compound & space group & case & functional & volume [Å³ per atom] & experimental value \\
\hline
GdYPt$_2$In & #136 & - & r2SCAN meta-GGA & 22.2 & - \\
NaW$_2$O$_6$ & #123 & - & HSE06 hybrid DFT & 12.4 & - \\
Ho$_6$Ir$_2$Au & #174 & - & r2SCAN meta-GGA & 24.2 & - \\
Lu$_4$Ta$_3$Os$_9$ & #221 & - & r2SCAN meta-GGA & 16.8 & - \\
CdSbO$_2$Cl & #11 & - & r2SCAN meta-GGA & 18.1 & - \\
LaRhH$_6$ & #166 & - & r2SCAN meta-GGA & 9.6 & - \\
K$_2$AuAs & #63 & - & GGA-PBE & 30.8 & - \\
AcNiAl$_2$ & #63 & - & r2SCAN meta-GGA & 21.2 & - \\
Sr$_2$ZnN$_2$ & #139 & - & r2SCAN meta-GGA & 19.0 & volume 19.24 Å³/atom (diffraction) \\
ilmenite iron titanium trioxide & - & - & r2SCAN+rVV10 & 10.2 & volume 10.53 Å³/atom (diffraction) \\
Ta$_2$VSiC & #63 & - & r2SCAN meta-GGA & 13.4 & - \\
LiYGe & P-62m & no spin & r2SCAN meta-GGA & 20.5 & - \\
RbFe$_2$O$_4$ & #82 & - & r2SCAN meta-GGA & 17.4 & - \\
Li4WO5 & I4 & - & r2SCANh & 8.8 & - \\
FrCsTe & #62 & - & r2SCAN+rVV10 & 49.2 & - \\
CaLuRu2B4 & Pmn21 & - & r2SCAN meta-GGA & 12.1 & - \\
NaCrS & #129 & - & r2SCAN meta-GGA & 18.1 & - \\
CmBO3 & Pnma & - & r2SCAN+rVV10 & 11.5 & - \\
Fe$_3$B$_2$ & #127 & - & r2SCAN meta-GGA & 8.8 & - \\
MnFeF$_6$ & #15 & - & r2SCAN+U & 12.6 & - \\
As2O3 & Pna21 & - & r2SCAN+D4 & 16.5 & As2O3 (P21/c): volume 16.56 Å³/atom (diffraction) \\
Cd$_3$In & #221 & - & r2SCAN meta-GGA & 22.7 & - \\
MnCoAs & Pnma & - & GGA-PBE & 12.8 & - \\
La$_3$Si$_2$ & #127 & - & r2SCAN meta-GGA & 28.3 & - \\